Computed values

- lithium metasilicate (Cmc2<sub>1</sub>, #36), geometry: r2SCAN: G0W0 from PBE computed energy gap 8.63 eV
- alpha-beryllium chloride (Ibam, #72): HSEsol cell volume per atom 25.7 Å^3/atom [experiment: volume 22.58 Å³/atom (diffraction)]